Task: estimate the MACE-MPA-0 (machine-learned potential) result for ordered Sn0.5Si0.5S2 (P-3m1) (remark: without LO-TO splitting).
Answer: top zone-centre optical mode 401 cm⁻¹

Q: What does PBEsol give for ordered HgTe0.25Se0.75 (P-43m) (remark: without LO-TO splitting)?
A: The top zone-centre optical mode is 162 cm⁻¹.

Q: What does SevenNet-l3i5 (machine-learned potential) give for PbNa2O2 (C2/c) (remark: without LO-TO splitting)?
A: The top zone-centre optical mode is 490 cm⁻¹.

Task: estimate the PBEsol result for rock-salt YAs (Fm-3m) (remark: without LO-TO splitting).
Answer: top zone-centre optical mode 190 cm⁻¹

Q: What does PET-OMat-S (machine-learned potential) give for ZrGeO4 (R-3m) (remark: without LO-TO splitting)?
A: The top zone-centre optical mode is 1013 cm⁻¹.
Experiment gives ZrGeO4 (I41/a) a highest zone-centre phonon of 802 cm⁻¹ (powder, Raman spectroscopy).

Q: What does PET-OMat-S (machine-learned potential) give for a sheet of ordered Sb2S1.5Se0.5Te (remark: without LO-TO splitting)?
A: The top zone-centre optical mode is 247 cm⁻¹.

Q: What does MACE-MPA-0 (machine-learned potential) give for CrTaN2 (R-3m) (remark: without LO-TO splitting)?
A: The top zone-centre optical mode is 529 cm⁻¹.

Q: What does rVV10 give for BN (P63/mmc) (+2% biaxial strain in the (0001) plane, other dimensions held) (remark: without LO-TO splitting)?
A: The top zone-centre optical mode is 1221 cm⁻¹.
As measured, unstrained BN (hexagonal, AA' stacking, P63/mmc) has a highest zone-centre phonon of 1366 cm⁻¹ (Raman spectroscopy).